Computed values

rhombohedral Zn₃InAlO₆ [R3m] was studied in DFT-r2SCAN, where its volume equals 11.5 Å³/atom.

orthorhombic Ta₃Ru₂Rh₂Co₅ [Pmm2] (-3% biaxial strain in the (001) plane) was studied in r2SCAN+rVV10, where its density of states within about 0.4 eV of the Fermi level equals 0.842 states/eV per atom.

beta-zinc pyrovanadate (-1.2% uniaxial strain along [100]) was studied in DFT-r2SCAN, where its mean electron effective mass equals 1.44 m_e.

Within PET-MAD-S 1.6 (machine-learned potential), tetragonal SrSbP [P4/nmm] (+1.6% biaxial strain in the (001) plane) is found to have a volume of 29.7 Å³/atom.

monoclinic In₄SeS₃ [Pm] was studied in DFT (LDA), where its hole mass (harmonic mean over directions) equals 0.272 m_e.

Experimentally, Ni (Fm-3m) has a saturation moment per atom of 0.62 μB (experimental value quoted from the CRC Handbook). Within WC, cubic nickel [Fm-3m] (remark: doubtful) is found to have a net magnetic moment of 0.59 μB/atom.

Within rVV10, monoclinic Sn₃Pb₃SeS₂Te₃ [Cm] is found to have a formation energy of -0.46 eV/atom.

cubic Ag₆AsPO₈ [P23] was studied in DFT-r2SCAN, where its volume equals 14.1 Å³/atom.

Within PW91, RbAgCl2 [P-3m1] is found to have a formation energy of -1.32 eV/atom.

tetragonal Sr₂PbRuO₆ [I4/m] was studied in SCAN (remark: doubtful: it includes the strain energy of another functional's geometry), where its formation energy equals -1.92 eV/atom.

Rb2MnF6 [Fm-3m] was studied in PBE0, where its largest spin moment on one atom equals 2.879 μB.

orthorhombic SiGeO₄ [Cmmm] (+3% uniaxial strain along [001], other dimensions held) was studied in DFT-PBE, where its energy relative to the unstrained cell equals 13.04 meV/atom and its uniaxial stress, positive in tension equals 15.63 GPa.

Within DFT-PBEsol, orthorhombic WSnO₄ (+2% biaxial strain in the (100) plane, other dimensions held) is found to have a mean distance to the nearest neighbour of 1.917 Å, a shortest distance from Sn to its first shell of neighbours of 2.208 Å and a longest distance from Sn to its first shell of neighbours of 2.361 Å.

Within DFT-PBEsol, tetragonal RbPb₂I₅ [I4/mcm] (+2.25% biaxial strain in the (110) plane) is found to have a strain normal to the (110) plane of -0.850 %.

In experiments on KCu2Se2 (Fmmm), the volume is 21.91 Å³/atom (diffraction). tetragonal KCu₂Se₂ [I4/mmm] was studied in SevenNet-0 (machine-learned potential), where its volume equals 21.7 Å³/atom.

Measurements on unstrained NiAl (Pm-3m) find a density of 5.9 g/cm³ (298 K). Within DFT-r2SCAN, monoclinic nickel monoaluminide [C2/m] (-1% biaxial strain in the (010) plane) is found to have a lattice constant a of 10.99 Å, a lattice constant b of 2.728 Å, a lattice constant c of 4.995 Å, a density of 5.900 g/cm³, a mean distance to the nearest neighbour of 2.423 Å and a shortest distance from Ni to its first shell of neighbours of 2.409 Å.

Within PET-OMat-S (machine-learned potential), hexagonal InAlS₃ [P6₃/mmc] is found to have a bulk modulus of 78 GPa.

Within HSE06@PBE, MgCdSSe [R3m] (-2.4% uniaxial strain along [0001]) is found to have a calculated band gap of 2.53 eV.

Within MACE-MPA-0 (machine-learned potential), ZrSiC2 [P63mc] is found to have a shear modulus (Hill average) of 34.46 GPa, a Young's modulus (Hill average) of 95.86 GPa, an elastic constant C11 of 202.8 GPa, an elastic constant C12 of 119.8 GPa, an elastic constant C13 of 113.4 GPa and an elastic constant C33 of 221.1 GPa.

Within SCAN, a 2D sheet of Cr₂I₂ClBr₃ (-0.5% biaxial strain in its plane) (remark: doubtful) is found to have an ionization energy of 6.77 eV.

Experiment gives Si3N4 (P63/m) an electronic permittivity of 4. beta-trisilicon tetranitride [P6₃/m] (started as P63/m) was studied in PBE+D3, where its mean electronic relative permittivity equals 4.269.

Within DFT (LDA), hexagonal zirconium(III) nitride [P6₃/mmc] (-1% biaxial strain in the (0001) plane) is found to have a density of states within about 0.2 eV of the Fermi level of 0.282 states/eV per atom.

Within DFT-r2SCAN, tetragonal HfTiZr₂O₈ [P-42m] is found to have a calculated smallest direct gap of 3.799 eV.

rock-salt SnSb [Fm-3m] was studied in DFT-PBEsol, where its formation energy equals -0.03 eV/atom.

monoclinic Sc₄AlGaN₆ [C2] was studied in DFT-r2SCAN, where its formation energy equals -1.66 eV/atom.

rhombohedral Co₃PtSi₄ [R3] was studied in DFT-PBEsol, where its density of states within about 0.2 eV of the Fermi level equals 0.432 states/eV per atom.

tetragonal Pb₂TiHfO₆ [P4/mmm] was studied in DFT-PBEsol (remark: doubtful), where its density equals 9.410 g/cm³.

hexagonal HfAl [P-6m2] (+2% uniaxial strain along [1-100]) was studied in MS2, where its density of states within about 0.2 eV of the Fermi level equals 1.058 states/eV per atom and its mean Fermi velocity equals 3.800 10⁵ m/s.

Within SevenNet-l3i5 (machine-learned potential), KNaBi2Hf4O12 [Pmm2] (-0.5% biaxial strain in the (100) plane) is found to have a volume of 14.2 Å³/atom.

cubic VFeBi [F-43m] was studied in SCAN, where its calculated band gap equals 0.72 eV.

trigonal In₂GaAlO₄ [P-3m1] was studied in DFT-PBEsol, where its formation energy equals -1.89 eV/atom.

monoclinic VFeP₂S₆ [C2] was studied in r2SCAN+rVV10, where its net magnetic moment equals 0.10 μB/atom.